Simulation summary

ordered Cd₀.₂₅Mg₀.₇₅O in #6 was studied in PBEsol, where its speed of sound (shear waves, polycrystal) equals 3.053 km/s and its Debye temperature (elastic) equals 436.0 K. Within LDA, WSiC₂ in #160 is found to have a DOS near E_F (about ±0.4 eV) of 0.408 states/eV per atom. A neutral N vacancy in rock-salt HfN in Fm-3m (32-atom cell) was studied in PBEsol, where its mean radial displacement of the defect's first coordination shell (positive outward) equals 0.003 Å and its largest host-atom relaxation distance equals 0.022 Å. Within PBEsol, Te substituting for As (site 3 of 7) in In3Ga2Al2As7 in R3m (4.76% Te) is found to have a lattice constant a of 4.172 Å, a cell length c of 71.18 Å, an average distance from the impurity site to the 4 nearest atoms of 2.777 Å and a lattice volume change on a per-atom basis of 1.714 %. the orthorhombic SrSnO₃ (100) surface in #62 (8.7 Å thick film) was studied in PBEsol, where its ionization potential equals 5.83 eV. As measured, SrSnO3 (Pnma) has an ionisation energy of 7.923 eV (film, 11 nm, in situ UPS). Within r2SCAN+D3(BJ), F at the O position in α-SnO in #129 (site fraction 1/16) is found to have a lattice constant a of 3.793 Å, a cell length c of 4.698 Å, an average distance from the impurity site to the 4 nearest atoms of 2.369 Å and a lattice volume change on a per-atom basis of -1.858 %. the AuSe (010) surface in #12 (7.5 Å thick film) was studied in PBE, where its DOS near E_F (about ±0.2 eV) equals 0.252 states/eV per atom. Within PBEsol, Ti at the Ta position in TaSi₄C₅ in #156 (site fraction 1/4) is found to have a lattice constant a of 3.131 Å, a cell length c of 13.01 Å, an average distance from the impurity site to the 4 nearest atoms of 2.024 Å and a lattice volume change on a per-atom basis of -0.572 %. Within PBE, the NiZnSe₂ (11-20) surface in #166 (5.4 Å thick film) is found to have an average nearest-neighbor distance of 2.456 Å, a slab thickness d between the centres of the outermost atoms of 3.678 Å and a minimum nearest-neighbour distance of 2.327 Å. the PtSeTe (10-10) surface in #164 (13.6 Å thick film) was studied in r2SCAN, where its computed E_g equals 0.00 eV. The (001) surface of TiO2-II in Pbcn (4.9 Å film) was studied in SevenNet-0 (machine-learned potential), where its specific surface energy equals 0.74 J/m². Experimentally, TiO2 (rutile, P42/mnm) has a mean surface energy of 2.2 J/m² (calorimetry). Within PBEsol, the ordered Ta₀.₅Nb₀.₅Sb (100) surface in #44 (9.2 Å thick film) is found to have a computed E_g of 0.00 eV.